DFT results

formula	symmetry	system	experimental value	theory	result
tetragonal Co<sub>2</sub>NiPt	I4/mmm, #139	-	-	PBE	cell volume per atom 12.2 Å³/atom
tetragonal SrPbSnTiO<sub>6</sub>	I-4, #82	-0.75% biaxial strain in the (100) plane	-	HSE06	theoretical band gap E<sub>g</sub> 4.28 eV
rhombohedral Bi<sub>4</sub>S<sub>3</sub>Te<sub>3</sub>	R3m, #160	-	Bi2Te1.5S1.5 (alloy, R-3m): band gap = 0.2 eV (ARPES at 10-80 K)	HSE06	theoretical band gap E<sub>g</sub> 0.54 eV
orthorhombic HfTi<sub>2</sub>NbSi<sub>4</sub>	Pmmm, #47	+1.2% biaxial strain in the (001) plane	-	PBE	cell volume per atom 16.0 Å³/atom
GaIn2BN4	Cm	-	-	PBE	theoretical minimum direct band gap 0.388 eV
cubic Tl<sub>2</sub>SeBr<sub>6</sub>	Fm-3m, #225	on the lattice of K2SeBr6	-	HSE06@PBE	theoretical band gap E<sub>g</sub> 2.43 eV
trigonal Co<sub>3</sub>Ni<sub>4</sub>Cu	P3m1, #156	-1% biaxial strain in the (10-10) plane	-	PBEsol	cell volume per atom 10.4 Å³/atom
27R-carborundum	-	-	SiC (phase not stated): band gap = 3.0 eV (298 K)	r2SCAN	theoretical band gap E<sub>g</sub> 2.39 eV